Computed values

Task: estimate the PET-OMat-S (machine-learned potential) result for Si5Ge4Sn in Imm2.
Answer: enthalpy of formation 0.06 eV per atom

Task: estimate the PBEsol result for CuPdCo2O4 in P2/m.
Answer: enthalpy of formation -0.94 eV per atom

Task: estimate the LDA result for Ba6SiGeO2 in P4/mmm.
Answer: enthalpy of formation -1.45 eV per atom

Task: estimate the optPBE-vdW result for Cu2In in Pnma (remark: doubtful: it includes the strain energy of another functional's geometry).
Answer: enthalpy of formation 0.10 eV per atom
Experimentally, Cu2In (η, P63/mmc) has a formation enthalpy of -24 kJ/mol.

Task: estimate the rev-vdW-DF2 result for Ga3B4N4P3 in R3m.
Answer: enthalpy of formation -0.23 eV per atom

Task: estimate the PBEsol result for CsTlIn2Cl4 in P2/m.
Answer: enthalpy of formation -1.10 eV per atom

Task: estimate the r2SCAN result for W4Ru3Co in I4/mmm.
Answer: enthalpy of formation 0.12 eV per atom

Task: estimate the rSCAN result for TiAgGa in P63/mmc.
Answer: enthalpy of formation -0.19 eV per atom

Q: What does optB86b-vdW give for RhCo6Pt in P-6m2 (remark: doubtful: it includes the strain energy of another functional's geometry)?
A: The enthalpy of formation is -0.03 eV per atom.

Task: estimate the r2SCAN+D3(BJ) result for C7H6IN3O4S2 in P1.
Answer: enthalpy of formation -0.33 eV per atom

Q: What does PBEsol give for Cs2ScAgH6 in Fm-3m?
A: The enthalpy of formation is -0.13 eV per atom.

Task: estimate the r2SCAN result for α-uranium disilicide.
Answer: enthalpy of formation -0.27 eV per atom
As measured, USi2 (I41/amd) has a formation enthalpy of -131 kJ/mol (direct-reaction calorimetry).

Task: estimate the MACE-MPA-0 (machine-learned potential) result for URuGa5 in P4/mmm (remark: not the ground state).
Answer: enthalpy of formation -0.36 eV per atom

Q: What does rVV10 give for Sb4SSeTe4 in Cm?
A: The enthalpy of formation is -0.16 eV per atom.

Q: What does HSE06 give for ScIrCoB2 in I-4m2?
A: The enthalpy of formation is -0.62 eV per atom.

Q: What does optB88-vdW give for TlInF2 in Amm2?
A: The enthalpy of formation is -1.89 eV per atom.

Task: estimate the TM result for Ca2Pd3AgIn4 in P-4m2 (remark: doubtful: it includes the strain energy of another functional's geometry).
Answer: enthalpy of formation -0.44 eV per atom

Task: estimate the r2SCAN+rVV10 result for orthorhombic CaVO3 in Pnma.
Answer: enthalpy of formation -3.07 eV per atom

Task: estimate the mBEEF result for ScBiGa2O6 in P-3 (remark: doubtful: it includes the strain energy of another functional's geometry).
Answer: enthalpy of formation -2.28 eV per atom

Task: estimate the r2SCAN result for TiPtCo2 in P21/m.
Answer: enthalpy of formation -0.45 eV per atom

Q: What does MACE-MPA-0 (machine-learned potential) give for KUCuSe3 in Cmcm?
A: The enthalpy of formation is -1.07 eV per atom.

Q: What does SOGGA give for Pb6GeSi5 in P3m1?
A: The enthalpy of formation is 0.43 eV per atom.

Task: estimate the LDA result for CrC2 in P6/mmm (remark: not the ground state; doubtful: it relaxed to a cell whose proportions differ from the given one's by over 8%).
Answer: enthalpy of formation 0.86 eV per atom

Task: estimate the r2SCAN+D3(BJ) result for Zr2SSe3 in Cm.
Answer: enthalpy of formation -1.31 eV per atom